Calculated properties

[LAK] L12 Fe3Pt [Pm-3m, cubic]: electronic density of states near the Fermi level (within about 0.2 eV) = 0.914 states/eV per atom, degree of spin polarisation around EF = -77.77 %, maximum site-projected spin moment = 3.190 Bohr magnetons [measured: ordered moment = 2.7 μB (for Fe)]